First-principles data

HISS gives C6H10Cl4N4Pt (space group P-1, No. 2) (at 2 GPa) (remark: doubtful) a hole mass (harmonic mean over directions) of 2.844 m_e. PET-MAD-S 1.6 (machine-learned potential) predicts that LaGa2 (space group P6/mmm, No. 191) (-3.6% biaxial strain in (11-20), no Poisson relaxation) (remark: without LO-TO splitting) has a highest zone-center phonon of 251 cm-1. PBEsol+SOC gives UB2C (space group R-3m) (remark: doubtful) a density of states within about 0.4 eV of the Fermi level of 1.065 states/eV per atom, a largest spin moment on one atom of 1.260 μB and a largest orbital moment on one atom, in size of 1.021 μB. DD-PBE0 predicts that NaAu3HfTe4 (space group P-43m, No. 215) has a calculated band gap of 1.1 eV. HISS predicts that C3S8 (space group P-1, No. 2) has a calculated band gap of 2.6 eV. PET-OMAD-S (machine-learned potential) gives orthorhombic lanthanum titanium trioxide (uniaxial strain ∥ [001]: +0.8%) a volume of 12 Å³/atom. Measurements on unstrained LaTiO3 (Pnma) find a volume of 12.52 Å³/atom (diffraction). optB88-vdW predicts that Co4PdCu (space group P-6) (+1.6% uniaxial strain along [11-20]) has a density of states within about 0.2 eV of the Fermi level of 0.963 states/eV per atom, a spin polarisation near the Fermi level of -71.87 % and a largest spin moment on one atom of 1.686 μB. HSE06 gives Rh4Cu2In2BC (space group I4/mmm) a density of states within about 0.2 eV of the Fermi level of 0.210 states/eV per atom. HSE06+D3 predicts that C4H15B11Br6Sn (space group P-1, No. 2) has a density of 2.529 g/cm³, a mean distance to the nearest neighbour of 1.390 Å, a lattice constant a of 7.688 Å, a lattice constant b of 10.77 Å, a lattice constant c of 13.15 Å and a mean distance from the Sn site to its 3 nearest neighbours of 2.118 Å. r2SCAN gives CuAg (space group Pmma) (on the lattice of AgAu) a reflectance at 589 nm of 74.15 %, a refractive index at 589 nm of 0.873, an extinction coefficient at 589 nm of 3.162, a refractive index at 193 nm of 0.919 and an extinction coefficient at 193 nm of 1.200. revTPSS gives CuGa2PS2 (space group I-4m2, No. 119) (uniaxial ε_[001] = +4.5%, ε⊥ = 0) a hole mass (harmonic mean over directions) of 0.293 m_e. PET-MAD-S 1.6 (machine-learned potential) predicts that V2Nb2C3 (space group C2/m, No. 12) has a bulk modulus of 230 GPa.